{"formula": "B19 IrW", "xc": "r2SCAN", "density of states within about 0.2 eV of the Fermi energy [states/eV per atom]": 0.580}
{"formula": "TiZrBa2O6", "sg": "I4mm", "case": "on the lattice of Pb2ZrTiO6", "xc": "PBE", "static dielectric constant": 43.9}
{"formula": "SiV2MoO10", "case": "sheet, +3% uniaxial strain in its plane, at right angles to a shortest lattice vector, other dimensions held", "xc": "PBEsol", "mean nearest-neighbour (NN) spacing [Å]": 1.668, "z_max − z_min of the atomic positions [Å]": 5.968, "min. Si–1NN distance [Å]": 1.662, "maximum first-shell Si–neighbour separation r_max [Å]": 1.662}
{"formula": "cubic strontium stannate", "xc": "LDA", "theoretical density [g/cc]": 6.492, "mean nearest-neighbour (NN) spacing [Å]": 2.177, "a [Å]": 4.022, "average of the 12 shortest interatomic distances from the Sr site [Å]": 2.844, "measured": "SrSnO3 (perovskite, Pnma): density 6.434 g/cm³ (from unit-cell volume)"}
{"formula": "ordered Sn0.5Si0.5S2", "sg": "P2", "xc": "PBE", "d_avg (S site to first-shell neighbours) [Å]": 2.231}
{"formula": "Ge2SbGaTe5", "sg": "P3m1", "case": "-1.6% biaxial strain in the (0001) plane", "xc": "rev-vdW-DF2", "volume [Å³/atom]": 28.0}
{"formula": "InYN2", "sg": "P4/mmm", "xc": "PET-MAD-S 1.6 (machine-learned potential)", "arithmetic mean of the Voigt and Reuss shear moduli [GPa]": 107.2, "VRH-averaged elastic modulus E [GPa]": 263.2, "C11 [GPa]": 321.5, "C12 [GPa]": 73.04, "C13 [GPa]": 91.17, "C33 [GPa]": 297.9}
{"formula": "RuPtGeSi", "sg": "Pmn21", "xc": "PBEsol", "remark": "doubtful: it includes the strain energy of another functional's geometry", "formation enthalpy [eV/atom]": -0.56}
{"formula": "Ga2GeSiO7", "sg": "Cm", "case": "on the lattice of In2GeSiO7", "xc": "PBE", "remark": "doubtful", "directional harmonic mean hole mass ⟨1/mh*⟩⁻¹ [mₑ]": 3.101}
{"formula": "TaC", "sg": "P3m1", "xc": "PBE", "formation enthalpy [eV/atom]": -0.10, "measured": "TaC (Fm-3m): formation enthalpy -146.5 kJ/mol (298 K)"}
{"formula": "Ge3TiO8", "sg": "Immm", "xc": "MACE-MPA-0 (machine-learned potential)", "volume [Å³/atom]": 10.0}
{"formula": "ordered Ga0.75Al0.25N", "sg": "Cm", "xc": "PBEsol", "calculated band gap [eV]": 2.39, "measured": "Ga0.75Al0.25N (alloy, P63mc): band gap 3.95 eV (film, 106 nm, 300 K, spectroscopic ellipsometry)"}
{"formula": "AlGa5N6", "sg": "P3m1", "xc": "HSE06@PBE", "calculated minimum vertical band gap [eV]": 3.458}
{"formula": "SnSSe", "case": "two-dimensional structure, -2.4% uniaxial strain along a shortest lattice vector", "xc": "r2SCAN", "directional harmonic mean hole mass ⟨1/mh*⟩⁻¹ [mₑ]": 0.358, "strain-induced change in total energy [meV/atom]": 5.502, "uniaxial stress as force per unit width (positive for tension) [N/m]": -1.827}
{"formula": "InAuMnZr", "sg": "P4mm", "case": "+3% biaxial strain in the (110) plane", "xc": "PW91", "total magnetic moment per atom [μ_B/atom]": 0.77}
{"formula": "ordered Mg0.5Zn0.5Cl2", "sg": "P2/m", "xc": "PET-OMat-S+D3(BJ) (machine-learned potential)", "bulk elastic modulus [GPa]": 26}